Computed values

BeO2Sr in I-42d, No. 122 was studied in r2SCAN meta-GGA, where its density equals 4.75 g/cm³, its energy above competing phases equals 179 meV/atom and its cohesive energy equals 5.62 eV/atom.
As3Cu6Na in P31m, No. 157 was studied in r2SCAN meta-GGA, where its density equals 5.94 g/cm³, its energy above competing phases equals 34 meV/atom, its cohesive energy equals 3.41 eV/atom and its states at Fermi level equals 0.28 per eV per atom.
Within r²SCAN+rVV10, PPbS4Tl in Pnma, No. 62 is found to have a volume of 25.0 Å³/atom. In the lab, it shows a volume of 25.05 Å³/atom (293 K, diffraction).
Within r2SCAN meta-GGA, NaPrCr2O6 in Cmmm is found to have a formation energy of -2.52 eV/atom.
Within r2SCAN meta-GGA, SrLaTiO4 in C2/m is found to have a volume of 13.8 Å³/atom.
CCl2N2S2 in Pbca, No. 61 was studied in r²SCAN+D4, where its volume equals 19.4 Å³/atom.
K2Mn2HF5 in P4/mmm was studied in r²SCAN+U, where its largest atomic moment equals 3.94 μB, its magnetisation equals 0.00 T and its lead of parallel spins over the best other order equals -32.9 meV per magnetic atom.
Rb2Se4Te in C2/m, No. 12 (gap: G0W0, wavelength: 589, thickness: 500) was studied in an independent-particle absorption spectrum (r²SCAN+rVV10, shifted to G0W0's gap), where its computed height of the onset of absorption above the band gap equals 0.12 eV, its refractive index at 589 nm equals 3.35 and its birefringence at 589 nm equals 0.375.